Simulation summary

* zircon-type NbBO4: r²SCAN average volume per atom 8.9 A^3/atom [expt.: volume = 8.81 Å³/atom (diffraction)]
* Fe7Mn6 (C2/m), (20-3)-oriented surface: r²SCAN specific surface energy 2.31 J/m2
* Al4(P2S6)3 (C2): diffusion Monte Carlo on cohesion (with LDA's fixed nodes) DMC cohesive energy 3.72 eV/atom
* ilmenite NaSbO3 (R-3): r²SCAN theoretical density 4.94 g/cm^3, energy relative to competing phases -86 meV atom⁻¹, cohesive energy per atom 4.22 eV/atom [expt.: density = 4.8 g/cm³ (powder, commercial grade, about 95% pure)]